Within DFT-PBEsol, CaPbTi₂O₆ (space group #99) (-2.4% [110] uniaxial strain) is found to have a reciprocal of the direction-averaged inverse hole effective mass of 0.711 m_0, an energy relative to the unstrained structure of 3.985 meV atom⁻¹ and an applied uniaxial stress (σ > 0 for tension) of -4.142 GPa.

As measured, unstrained SnO (P4/nmm) has a band gap of 0.7 eV. tetragonal stannous oxide (-2.25% (001) biaxial strain) was studied in PBE+D3, where its calculated E_gap equals 0.00 eV.

Measurements on unstrained BaTe (Fm-3m) find a volume of 42.62 Å³/atom (diffraction). Within DFT (LDA), rock-salt BaTe (space group Fm-3m) (+2.4% uniaxial strain along [001]) is found to have a V/N of 41.4 Å3/atom.

Within DFT-PBE, Al2PAs (space group P3m1) (on the lattice of Ga2PAs) is found to have a lowest zone-center optical phonon frequency (negative if imaginary) of 88.33 1/cm and a one-third of the trace of the high-frequency dielectric tensor of 8.821.

Within PET-MAD-S 1.6 (machine-learned potential), ordered InP₀.₅Sb₀.₅ (space group #160) (1 GPa) is found to have a V/N of 29.6 Å3/atom.

Experiment gives GeO2 (amorphous) an optical gap of 5.63 eV. Within mBJ, β-quartz germanium oxide (space group #180) is found to have a calculated E_gap of 5.54 eV.

Mg2CdZn3O6 (space group Cm) (-2.25% uniaxial strain along [001]) was studied in DFT-PBEsol, where its calculated lowest direct bandgap equals 1.113 eV.

ordered Co₃Ge₀.₅Si₀.₅ (space group #123) was studied in PET-OMat-S (machine-learned potential) (remark: without LO-TO splitting), where its highest-frequency Γ mode without LO–TO splitting equals 311 1/cm.

Experimentally, MgNd (Pm-3m) has an ordered moment of 2.56 μB (for Nd, give or take 0.1, at 1.6 K, by neutron diffraction, on a powder). MgNd (space group #123) (+1% (001) biaxial strain) was studied in DFT-r2SCAN, where its density of states within about 0.4 eV of the Fermi energy equals 1.676 states/eV per atom, its maximum atom-resolved spin moment equals 3.134 Bohr magnetons, its energy relative to the unstrained structure equals 12.40 meV atom⁻¹ and its mean in-plane stress σ∥ (positive = tensile) equals -0.116 GPa.

Within DFT-PBEsol, ScInSe₃ (space group #119) is found to have a calculated E_gap of 0.00 eV.

Within DFT-PBE, DyCo₄B (space group #191) is found to have a V/N of 12.3 Å3/atom.

ordered Sn₀.₃₇₅Si₀.₆₂₅ (space group #215) (fixed Si₅Ge₃ cell) was studied in GFN1-xTB (tight binding) (remark: without LO-TO splitting), where its highest-frequency Γ mode without LO–TO splitting equals 545 1/cm.

ZrSeTe (space group #156) was studied in PBE+D3(BJ), where its crystal density equals 6.229 g/cc, its nearest-neighbor distance averaged over all atoms equals 2.749 Å, its a-axis length equals 3.800 Å, its lattice parameter c equals 6.347 Å and its mean distance d_avg of the 6 nearest atoms from the Zr site equals 2.788 Å.

Within DFT-HSE06, SiCO₄ (space group #5) (7.5 GPa) is found to have a calculated lowest direct bandgap of 6.867 eV.

moncheite (platinum ditelluride) (-1% (10-10) biaxial strain) was studied in DFT-PBEsol (remark: without LO-TO splitting), where its highest-frequency Γ mode without LO–TO splitting equals 178 1/cm.

Within PET-OMat-S (machine-learned potential), wurtzite-derived beryllium silicon nitride is found to have an enthalpy of formation of -1.29 eV per atom.

Within DFT-PBE, Fe (space group Im-3m) (started as Fmmm) (remark: doubtful: it includes the strain energy of another functional's geometry) is found to have a total energy with respect to the body-centered cubic phase of -3.22 meV atom⁻¹.

Ta3VO10 (space group Pm) was studied in WC, where its reciprocal of the direction-averaged inverse hole effective mass equals 2.351 m_0.

LiAgAu₂Br₈ (space group #2) was studied in PBE+D3(BJ), where its reciprocal of the direction-averaged inverse hole effective mass equals 1.729 m_0.

NdS (space group Fm-3m) (-2.4% uniaxial strain along [001]) was studied in SCAN, where its magnetic moment equals 1.79 μ_B/atom.

Within DFT-PBE, Zr2CN (space group P4/mmm) (-1.2% biaxial strain in the (001) plane) is found to have a strain perpendicular to the (001) plane of 0.534 %.

In experiments on unstrained AgCl (Fm-3m), the highest zone-centre phonon is 105 cm⁻¹ (290 K, far-infrared reflection). B1 silver(I) chloride (fixed NaCl cell) was studied in DFT-r2SCAN (remark: without LO-TO splitting), where its highest-frequency Γ mode without LO–TO splitting equals 106 1/cm.

A sheet of NbSe2 (+1% biaxial strain in its plane) was studied in GFN1-xTB (tight binding), where its density of states within about 0.2 eV of the Fermi energy equals 1.595 states/eV per atom, its energy relative to the unstrained structure equals 1.304 meV atom⁻¹ and its average in-plane stress σ2D (+ tensile, − compressive) equals 0.567 N/m.

Within PET-MAD-S 1.6 (machine-learned potential), wurtzite boron nitride (+3% (0001) biaxial strain) is found to have an energy relative to the unstrained structure of 31.55 meV atom⁻¹ and a mean in-plane stress σ∥ (positive = tensile) of 26.99 GPa.